Within PET-OMAD-S (machine-learned potential), TaAu₅ [C2/m, monoclinic] (remark: without LO-TO splitting) is found to have a highest zone-center phonon frequency of 161 cm-1. Within r²SCAN, CsMgAgS2 [Cmme] is found to have a formation energy of -1.22 eV/atom. Within HSE06, CsInS₂ [R3̄m, rhombohedral] is found to have a computed band gap of 2.84 eV. Within r²SCAN, Li₂O [Pnma, orthorhombic] (under biaxial strain of +2.4% in the (001) plane) (remark: without LO-TO splitting) is found to have a highest zone-center phonon frequency of 672 cm-1. In the lab, unstrained Li2O (antifluorite, Fm-3m) shows a highest zone-centre phonon of 520 cm⁻¹ (powder, Raman spectroscopy). Sn₂Cd₃SeTe₄ [R3̄m, rhombohedral] was studied in LDA, where its computed band gap equals 0.00 eV. TaIr₂In [I4/mmm, tetragonal] was studied in HSE06, where its volume equals 16.1 Å³/atom. In₂Al₃As₃P₂ [R3m, rhombohedral] (under biaxial strain of -1% in the (0001) plane) was studied in GFN1-xTB (tight binding), where its energy relative to the unstrained cell equals 1.776 meV/atom and its mean in-plane stress, positive in tension equals -1.226 GPa. RhAsSe [P2₁3, cubic] (at 10 GPa) was studied in r²SCAN+rVV10, where its computed smallest direct gap equals 1.648 eV. epsilon-TiO (under biaxial strain of -0.8% in the (101̄0) plane) was studied in LDA, where its computed band gap equals 0.00 eV. Be2Hg4TeSe5 [Cm] was studied in r²SCAN, where its formation energy equals -0.42 eV/atom. ScAuAg [I4mm] (-2% uniaxial strain along [110]) was studied in r²SCAN, where its volume equals 18.2 Å³/atom. Within GGA-PBEsol, TiInSi [Cmcm, orthorhombic] (remark: without LO-TO splitting) is found to have a highest zone-center phonon frequency of 325 cm-1.